DFT results

Q: What does HSE give for the (0 1 0) fergusonite LuNbO4 surface (10.8 Å film)?
A: The average nearest-neighbor distance ⟨dNN⟩ is 1.914 Å, the slab thickness between the outermost nuclei is 10.06 Å and the minimum atomic pair distance r_min is 1.829 Å.

Task: estimate the r²SCAN result for the rubidium barium tin selenide Rb2BaSn2Se4 (No. 12).
Answer: cell length a 18.55 Å, b 4.296 Å and lattice constant c 8.926 Å

Task: estimate the HSE result for the (110) surface of Na5Cl4Br (C2/m) (15.1 Å film).
Answer: calculated electronic band gap 5.6 eV

Task: estimate the r²SCAN result for the (0 1 0) surface plane of cadmium zinc oxide CdZnO2 (No. 33) (6.9 Å film).
Answer: calculated min. direct gap 1.223 eV

Task: estimate the r²SCAN result for the point defect V_Sr^0 in strontium magnesium indium germanide SrMg2InGe (No. 107) (25-atom cell).
Answer: average outward displacement of the defect's nearest neighbors -0.027 Å and maximum displacement of a host atom from its unrelaxed position 0.103 Å

Task: estimate the r2SCAN+SOC result for the (1 1 0) surface plane of Mg-Sc-Ir compound MgSc2Ir (No. 123) (13.2 Å film).
Answer: electronic density of states near the Fermi level (within about 0.2 eV) 0.596 states/eV per atom

Q: What does r²SCAN give for the point defect V_Se^0 (site 1 of 2) in MnGa2S2Se2 (No. 1) (35-atom cell)?
A: The net magnetic moment of the simulation cell (spin only) is 25 μ_B and the maximum spin magnetic moment on a single atom is 4.406 μ_B.

Task: estimate the BEEF-vdW result for the Y-Au-Zn-Ga compound Y3AuZn2Ga3 (No. 189).
Answer: atomic volume 21 Å3/atom

Task: estimate the r²SCAN result for a (100)-oriented slab of Ba2OHI (about 12 Å thick (on the ordered crystal's own axes), with Sr for the outermost Ba).
Answer: valence band maximum below the vacuum level 5.2 eV

Task: estimate the HSE result for the (1 0 0) surface plane of cadmium zinc selenide CdZnSe2 (No. 31) (6.2 Å film).
Answer: calculated min. direct gap 2.856 eV
Measurements on bulk CdZnSe2 (alloy, F-43m) find a band gap of 2.1 eV (experimental value quoted from Adachi's 2009 compilation).

Task: estimate the Stillinger-Weber (force field) result for Cd4ZnS4Te (No. 119) (remark: without LO-TO splitting).
Answer: highest-frequency Γ mode without LO–TO splitting 428 cm⁻¹

Q: What does r2SCAN+SOC give for the barium gold aluminum germanide Ba2Au4AlGe3 (No. 115)?
A: The electronic density of states near the Fermi level (within about 0.4 eV) is 0.419 states/eV per atom.

Task: estimate the GGA-PBEsol result for a free-standing 2D crystal of Co2AsTe2.
Answer: work function φ 4.6 eV

Task: estimate the r²SCAN result for the point defect Ca_Ag^0 in Ca-Pt-Ag compound Ca4Pt3Ag (No. 166) (32-atom cell).
Answer: average outward displacement of the defect's nearest neighbors 0.013 Å and maximum displacement of a host atom from its unrelaxed position 0.140 Å

Q: What does r²SCAN give for the point defect Ga_Si (site 1 of 4) in TiSi4TaC6 (No. 156) (1 in 16)?
A: The electronic density of states near the Fermi level (within about 0.4 eV) is 0.161 states/eV per atom.

Q: What does GGA-PBEsol give for the scandium rhodium platinum boride ScRh2PtB (No. 10)?
A: The electronic density of states near the Fermi level (within about 0.4 eV) is 0.163 states/eV per atom.

Task: estimate the GGA-PBEsol result for the (0 1 0) Pb5SSe2Te2 surface (No. 44) (9.3 Å film).
Answer: valence band maximum below the vacuum level 4.4 eV

Q: What does HSE06+D3(BJ) give for the point defect Au_Mo in zirconium molybdenum oxide ZrMo2O8 (No. 164) (16.7% Au)?
A: The calculated widest gap in the density of states around EF is 2.485 eV, the calculated energy of the lowest unoccupied state relative to the highest occupied state is 1.800 eV, the net magnetic moment of the simulation cell (spin only) is 1 μ_B and the maximum spin magnetic moment on a single atom is 0.779 μ_B.

Task: estimate the r²SCAN result for the point defect V_Rb^0 (site 3 of 3) in francium rubidium selenide FrRb3Se2 (No. 115) (24-atom cell).
Answer: average outward displacement of the defect's nearest neighbors 0.144 Å and maximum displacement of a host atom from its unrelaxed position 0.228 Å

Task: estimate the LDA result for a neutral Ge-on-Si antisite in La2Ni2GeSi (P4mm) (24-atom cell, from the pure elements) (remark: doubtful: it includes the strain energy of another functional's geometry).
Answer: formation energy E_f 0.0 eV

Task: estimate the r²SCAN result for the (110) surface of Nb2W2Mo (Fmm2) (9.1 Å film).
Answer: surface energy γ 3.1 J/m²

Q: What does SCAN+rVV10 give for the point defect V_Ge^0 (next to 2 Ge and 8 Ti) in titanium tungsten germanide Ti4WGe3 (No. 15) (32-atom cell, from the pure elements) (remark: doubtful: it includes the strain energy of another functional's geometry)?
A: The formation energy E_f is 3.4 eV.

Task: estimate the BLYP result for the point defect O_N (site 3 of 8) in scandium indium aluminum nitride Sc3InAl4N8 (No. 6) (6.25% O) (remark: doubtful: the moment doesn't fit the electron count, so bands are partly filled on this k-mesh).
Answer: net magnetic moment of the simulation cell (spin only) 0.595 μ_B and maximum spin magnetic moment on a single atom 0.140 μ_B

Q: What does PET-OMAD-S (machine-learned potential) give for the (0 1 0) PbSnSTe surface (No. 11) (10.8 Å film)?
A: The surface energy γ is 0.4 J/m².

Q: What does HSE give for a neutral N interstitial in InAlN2 (Pmn21) (32-atom cell)?
A: The calculated widest gap in the density of states around EF is 1.483 eV, the calculated energy of the lowest unoccupied state relative to the highest occupied state is 1.483 eV, the net magnetic moment of the simulation cell (spin only) is 1 μ_B and the maximum spin magnetic moment on a single atom is 0.425 μ_B.
Experiment gives Al0.5In0.5N (alloy, wurtzite, P63mc) an optical gap of 2.56 eV (film, sputtered on sapphire, degenerate n-type 10^20-10^21 cm-3, Burstein-Moss shifted).

Q: What does SevenNet-0 (machine-learned potential) give for the point defect V_Pd^0 in strontium magnesium palladium silicide SrMgPdSi2 (No. 119) (25-atom cell, from the pure elements)?
A: The formation energy E_f is 2.1 eV.

Q: What does GGA-PBEsol give for SrMgPd2 (R-3m)?
A: The formation enthalpy is -0.5 eV/atom.

Q: What does GGA-PBEsol give for the point defect Xe_i^0 in Ti-Al-Sn compound Ti2AlSn (No. 123) (32-atom cell, from the pure elements)?
A: The formation energy E_f is 8.2 eV.

Task: estimate the mBJ result for the zinc telluride ZnTe (No. 21).
Answer: median of the optical transition energies 4.248 eV

Q: What does SOGGA give for a neutral Ni vacancy (site 3 of 4) in Ni9InSn2 (P4/mmm) (48-atom cell)?
A: The electronic density of states near the Fermi level (within about 0.4 eV) is 1.084 states/eV per atom, the spin polarisation near the Fermi level is -7.25 %, the net magnetic moment of the simulation cell (spin only) is 1.954 μ_B and the maximum spin magnetic moment on a single atom is 0.115 μ_B.

Q: What does HSE03 give for the (1 1 0) surface plane of Sr-Mg-La-In compound SrMgLaIn (No. 216) (8.4 Å film)?
A: The work function φ is 3.3 eV.

Q: What does LDA give for the hafnium tantalum molybdenum germanide Hf2TaMoGe2 (No. 26) (remark: doubtful: it includes the strain energy of another functional's geometry)?
A: The formation energy referenced to the Pnma phases of HfMoGe and HfTaGe is -42.46 meV atom⁻¹.